First-principles data

Rb3Li2I5 [Immm] by PBEsol+D3(BJ) -> ΔHf -1.83 eV atom⁻¹
RuRhGa2 [P4/mmm] by GGA-PBEsol -> density of states within about 0.2 eV of the Fermi energy 0.369 states/eV per atom, average Fermi velocity 5.886 10⁵ m/s, G_Hill 100.7 GPa, E_VRH 262.4 GPa, single-crystal elastic constant C11 356.1 GPa, single-crystal elastic constant C12 150.1 GPa
ordered Cd0.4Zn0.6Se [No. 160], cell parameters taken from Cd2Zn3S5 by TASK -> calculated direct gap Eg,dir 2.485 eV
Ir1 Ni1 Sn4 [No. 123], cell parameters taken from CoNiSn4 by r²SCAN -> room-temperature resistivity 9.5 micro-ohm cm
MnPt2Ni9 [P-3m1] by PBEsol+SOC -> net magnetic moment μ 0.79 Bohr magnetons per atom
ordered SrS0.25Se0.75 [No. 123] by GGA-PBEsol -> ΔHf -2.10 eV atom⁻¹
Ta2O5 [C2/m], at 9 GPa by HSE -> calculated direct gap Eg,dir 3.658 eV; vs measured: Ta2O5 (Amm2) at ambient pressure: band gap = 4.0 eV (powder, diffuse reflectance)
TaW2Mo [Imm2] by LDA -> calculated electronic band gap 0.00 eV
L12 Mn3Ge [No. 221] by HSE12s -> density of states within about 0.2 eV of the Fermi energy 0.408 states/eV per atom, spin polarization near the Fermi level -45.88 %, maximum atom-resolved spin moment 4.582 Bohr magnetons; vs measured: ordered moment = 0.87 μB (powder, for Mn, saturation magnetisation per Mn)
Ca1 Mg1 Se2 [No. 166], cell parameters taken from CaMgS2 by r²SCAN -> calculated electronic band gap 2.48 eV
NbO (niobium(II) oxide) [No. 221] by SOGGA11 -> density of states within about 0.2 eV of the Fermi energy 0.352 states/eV per atom
Be1 Cd1 Se1 Te1 [No. 25], +1% axial strain in the [001] direction by GGA-PBEsol (remark: doubtful) -> static relative permittivity 10.9
ZrGe2 (zirconium digermanide) [No. 11] by PET-MAD-S 1.6 (machine-learned potential) -> volume per atom 18.3 Å³ per atom; vs measured: ZrGe2 (Cmcm): volume = 17.78 Å³/atom (diffraction)
KScS2 [P-3m1] by LDA -> bulk modulus B 59 GPa
Fe1 Ge4 Pd2 Ru1 Sr2 [No. 21] by GGA-PBEsol -> mean Fe–neighbor distance (4 nearest neighbors) 2.396 Å
Y3Sc2Al2N7 [R-3m] by r²SCAN (remark: without LO-TO splitting) -> highest phonon wavenumber at q = 0 (without LO–TO splitting) 683 1/cm